First-principles data

Cu₂Ga₅Ti (No. 139); PET-OMat-S (machine-learned potential); mean atomic volume 14.8 Å^3/atom
Ru2AgNiAl4 (P4mm); HSEsol; mean atomic volume 13.3 Å^3/atom
hcp Co; SevenNet-0 (machine-learned potential); mean atomic volume 10.8 Å^3/atom; vs experimental value: volume = 11.08 Å³/atom (diffraction)
Ag₂SbY (No. 194); PBEsol; mean atomic volume 21.6 Å^3/atom
Bi₂LaSi (No. 123); HSE06; mean atomic volume 27.4 Å^3/atom
FePSb (No. 31); rSCAN; mean atomic volume 16.1 Å^3/atom
AgLaO₄Ti (No. 129), P = 6 GPa; r2SCAN; mean atomic volume 12.8 Å^3/atom; vs experimental value: AgLaO4Ti (P4/nmm) at ambient pressure: volume = 13.31 Å³/atom (diffraction)
Ag2In2GaSn3 (C222), +1% biaxial strain in the (100) plane; r2SCAN; mean atomic volume 23.5 Å^3/atom
Hf2TiPd4P4 (Pm), -1.5% uniaxial strain along [001]; PET-OMat-S (machine-learned potential); mean atomic volume 16.3 Å^3/atom
AlB2 (P6/mmm); r2SCAN; mean atomic volume 8.4 Å^3/atom
FePd₂Se₂ (No. 72), under uniaxial strain of -2.4% in the [010] direction; r2SCAN (remark: doubtful); mean atomic volume 16.6 Å^3/atom
NbF4 (I4/mmm), +1% biaxial strain in the (001) plane; r2SCAN+D3(BJ); mean atomic volume 13.4 Å^3/atom
AlBBaF₂O₃ (No. 176), P = 8 GPa; HSE06; mean atomic volume 11.2 Å^3/atom; vs experimental value: AlBBaF2O3 (P63/m) at ambient pressure: volume = 12.12 Å³/atom (diffraction)
C (No. 227); WC; mean atomic volume 5.7 Å^3/atom; vs experimental value: volume = 5.67 Å³/atom (313 K, diffraction)
Al₂As₃Ga₂N (No. 115), biaxially strained by +0.75% in the (001) plane; PBEsol; mean atomic volume 19.6 Å^3/atom
AsGa₃In₃NP₄ (No. 1), biaxially strained by -0.75% in the (010) plane; r2SCAN; mean atomic volume 21.2 Å^3/atom
NbNi3Ge2 (P63/mmc); PBEsol; mean atomic volume 12.7 Å^3/atom
Ag, biaxially strained by -0.75% in the (110) plane; SCC-DFTB (tight binding); mean atomic volume 19.2 Å^3/atom; vs experimental value: unstrained Ag (Fm-3m): volume = 17.06 Å³/atom (diffraction)
C22H18B2 (P21/c), at 4 GPa; PET-OMat-S+D3(BJ) (machine-learned potential) (remark: doubtful: it relaxed to a cell whose proportions differ from the given one's by over 8%); mean atomic volume 7.5 Å^3/atom; vs experimental value: C22H18B2 (P21/c) at ambient pressure: volume = 9.31 Å³/atom (108 K, diffraction)
Al₂Lu₃NY₃ (No. 42); PET-MAD-S 1.6 (machine-learned potential); mean atomic volume 23.4 Å^3/atom
AlAs₄Ga₅N₂ (No. 8), under uniaxial strain of -1.5% in the [001] direction; PBEsol; mean atomic volume 18.1 Å^3/atom
AgSbSn₂ (No. 123); MACE-MPA-0 (machine-learned potential); mean atomic volume 27.2 Å^3/atom
hexagonal diamond Si (No. 194); r2SCAN; mean atomic volume 20.1 Å^3/atom; vs experimental value: Si (Fd-3m): volume = 20.02 Å³/atom (diffraction)
C₃NV₂Zr₂ (No. 166); r2SCAN; mean atomic volume 10.9 Å^3/atom